Computed values

Task: estimate the MACE-MPA-0 (machine-learned potential) result for rock-salt TiC (shear strain of +2.25% between the [110] and [001] directions).
Answer: lowest ω_opt(Γ) (< 0 if imaginary) 459.2 cm^-1

In the lab, NbN (Fm-3m) shows a plasma energy of 10.6 eV (film, ellipsometry) and a plasma energy of 7.17 eV (film, 295 K, Drude-Lorentz fit to published optical spectra).
Q: What does r2SCAN give for δ′-NbN in P63/mmc?
A: The D(E) averaged from about 0.2 eV below to about 0.2 eV above E_F is 0.177 states/eV per atom, the Fermi-surface average of v_F is 4.522 10⁵ m/s, the direction-averaged ω_p is 3.096 eV, the ħω_p,ab is 2.895 eV, the intraband plasma frequency ω_p (E ∥ c) is 3.464 eV and the ρ × λ (directional average) is 25.13 10⁻¹⁶ Ω m².